Calculated properties

According to Boltzmann equation in r2SCAN, with La's mass set to 35, LaPdBi (space group F-43m) (temperature: 300, mass of: La, mass: 35.0) has a share of the lattice thermal conductivity that is tunnelling between modes at 300 K by the Boltzmann equation in r2SCAN, with one element's mass changed of 1.00 %, a share of the heat-carrying phonons' scattering that is by four-phonon collisions at 300 K by the Boltzmann equation in r2SCAN, with one element's mass changed of 32.0 %, a free path beyond which half of the heat is carried at 300 K by the Boltzmann equation in r2SCAN, with one element's mass changed of 23.7 nm, a lattice thermal conductivity along a at 300 K by the Boltzmann equation in r2SCAN, with one element's mass changed of 4.48 W/(m K), a lattice thermal conductivity along b at 300 K by the Boltzmann equation in r2SCAN, with one element's mass changed of 4.48 W/(m K) and a lattice thermal conductivity along c at 300 K by the Boltzmann equation in r2SCAN, with one element's mass changed of 4.48 W/(m K).

At the Boltzmann equation in r2SCAN, with Ag's mass set to 63.5 level, AgZn3InS5 (space group P1) (temperature: 300, mass of: Ag, mass: 63.5) shows a mean lattice thermal conductivity at 300 K by the Boltzmann equation in r2SCAN, with one element's mass changed of 6.09 W/(m K), a lattice thermal conductivity in its best direction at 300 K by the Boltzmann equation in r2SCAN, with one element's mass changed of 6.49 W/(m K), a lattice thermal conductivity in its worst direction at 300 K by the Boltzmann equation in r2SCAN, with one element's mass changed of 5.78 W/(m K), a ratio of the best direction's lattice thermal conductivity to the worst's at 300 K by the Boltzmann equation in r2SCAN, with one element's mass changed of 1.12, a mean lattice thermal conductivity with one isotope of each element at 300 K by the Boltzmann equation in r2SCAN, with one element's mass changed of 6.13 W/(m K) and a mean width of the phonons, as a share of their frequency, at 300 K by the Boltzmann equation in r2SCAN, with one element's mass changed of 2.28 %.

According to DFT-r2SCAN, Ca2InN (space group Cmcm) has a volume of 21.9 Å³/atom. As measured, it has a volume of 22.16 Å³/atom (diffraction).

According to DFT-r2SCAN, Er2Cu2Pb (space group Cmmm) has a volume of 21.1 Å³/atom.

At the r2SCAN+U level, Bi2CuFeO6 (space group R3) shows a density of 8.70 g/cm³ and an energy above competing phases of 40 meV/atom.

According to linear response in r2SCAN, ScTiN2 (space group C2/m) (spin-orbit: if heavy) has an electron-phonon coupling λ of 0.44.

At the phonons alone in r2SCAN, at 300 K level, ScMo2 (space group Fd-3m) shows a mean free path of electrons at 300 K in r2SCAN of 3.6 nm.

At the r2SCAN+rVV10 level, RbPt2Te3 (space group R-3m) shows a net moment of 0.00 μB/atom.

At the r2SCAN+rVV10 with the gap of HSE06, with independent particles level, ScSbS3 (space group Pnma) shows a highest principal refractive index at 1550 nm of 2.97.

According to DFT-r2SCAN, CoNiPt2 (space group P4/mmm) has a bulk modulus of 228 GPa.

According to HSEsol, Cu2AlBS4 (space group I-4) has a net moment of 0.00 μB/atom.

At the DFT-r2SCAN level, MnTaO4 (space group P21/c) (temperature: 300) (remark: without scattering by spins) shows a lattice thermal conductivity in its best direction at 300 K by the Boltzmann equation in r2SCAN of 5.85 W/(m K), a mean lattice thermal conductivity with one isotope of each element at 300 K by the Boltzmann equation in r2SCAN of 5.11 W/(m K), a lattice thermal conductivity along a at 300 K by the Boltzmann equation in r2SCAN of 4.70 W/(m K), a lattice thermal conductivity along b at 300 K by the Boltzmann equation in r2SCAN of 4.97 W/(m K) and a lattice thermal conductivity along c at 300 K by the Boltzmann equation in r2SCAN of 5.85 W/(m K).